Co1 Ni2 (P-3m1, trigonal) by rVV10 → calculated band-gap energy 0.0 eV
wurtzite cadmium telluride (P6_3mc, hexagonal) by AK13 → calculated band-gap energy 1.9 eV [expt.: CdTe (P63mc): band gap 1.47 eV (film, UV-Vis absorption)]
Ru1 Sn1 Ti1 V1(110) (F-43m, cubic), film thickness 4.4 Å by HSE06 → calculated band-gap energy 0.0 eV
Ba1 Pb4 S5 (Immm, orthorhombic) by HSE06 → calculated band-gap energy 1.6 eV
Al1 Ir2 Mo1(110) (P4/mmm, tetragonal), film thickness 8.0 Å by r²SCAN → calculated band-gap energy 0.0 eV
ordered InAs0.2Sb0.8(100) (I-4, tetragonal), film thickness 15.2 Å by HISS+SOC → calculated band-gap energy 1.1 eV
Bi1 Ga1 Ge1 Se1 (P3m1, trigonal) by HSE12s → calculated band-gap energy 0.6 eV
InAlO3 (R3c), (11-20) surface, 7.7 Å film by HSE06 → calculated band-gap energy 3.4 eV
Cd1 Cu1 Y1 (P-62m, hexagonal) by LDA → calculated band-gap energy 0.0 eV
silver sulfite(001) (P2_1/c, monoclinic), film thickness 14.1 Å by rVV10 → calculated band-gap energy 2.4 eV [expt.: bulk Ag2SO3 (P21/c): optical gap 3.31 eV (powder, UV-vis diffuse reflectance)]
KNaPdAs2 (Cmcm) by evGW@r2SCAN → calculated band-gap energy 0.9 eV
ordered SnSSe0.5Te0.5 (Pm, monoclinic) by HSE06+D3(BJ) → calculated band-gap energy 0.5 eV
Cu1 Ge2 La2 Ni1 (P-6m2, hexagonal) by LDA → calculated band-gap energy 0.0 eV
BaAg3Sn (I4mm), (100) surface, 5.0 Å film by PBEsol → calculated band-gap energy 0.0 eV
Ni1 P1 Rh1(10-10) (P-62m, hexagonal), film thickness 10.2 Å by r2SCAN+rVV10 → calculated band-gap energy 0.0 eV
Nb1 Ru4 Y3(110) (P4/mmm, tetragonal), film thickness 11.6 Å by HISS → calculated band-gap energy 0.0 eV
ordered Ba0.25Ca0.25Sr0.5Cd (Pm, monoclinic) by HISS → calculated band-gap energy 0.0 eV
Fe1 Ge1 Mn1 (Pnma, orthorhombic) by HISS → calculated band-gap energy 0.0 eV
Sc1 Zn5 Zr2 (I4/mmm, tetragonal) by PBEsol → calculated band-gap energy 0.0 eV
N2 S1 Sb1 Ti4(11-20) (P-6m2, hexagonal), film thickness 6.4 Å by HSE06 → calculated band-gap energy 0.0 eV
Fe1 Ni6 Pt2 (C2/m, monoclinic) by AM05 → calculated band-gap energy 0.0 eV
Al2 As3 In1 (Pmn2_1, orthorhombic) by HLE17 → calculated band-gap energy 1.1 eV
Ba1 Mg2 Sb2 (P-3m1, trigonal) by r²SCAN → calculated band-gap energy 1.2 eV
Ni1 Sr2 (P-1, triclinic) by HSE12s+SOC → calculated band-gap energy 0.0 eV
ordered SrSnSe1.5S0.5 (Cm, monoclinic) by r²SCAN → calculated band-gap energy 0.5 eV
Co1 In4 Ir1 (I422, tetragonal) by mBEEF → calculated band-gap energy 0.0 eV
zinc blende beryllium selenide (F-43m, cubic) by HSE03 → calculated band-gap energy 3.3 eV [expt.: band gap 4.0 eV]
MoPd3 (I4/mmm), (100) surface, 7.7 Å film by LDA → calculated band-gap energy 0.0 eV
Ga2 N1 Ni6 (Fm-3m, cubic) by LAK → calculated band-gap energy 0.0 eV
O6 Pt1 Sr1 Te1 (P312, trigonal) by HISS → calculated band-gap energy 5.1 eV
Cu2 La1 P2, (10-11) film, thickness t ≈ 12 Å (ordered-cell indices), Gd substitution at the outermost La sites by HSE06 → calculated band-gap energy 0.0 eV
ordered Ge0.5Si3.5C (Cm, monoclinic) by r²SCAN → calculated band-gap energy 0.0 eV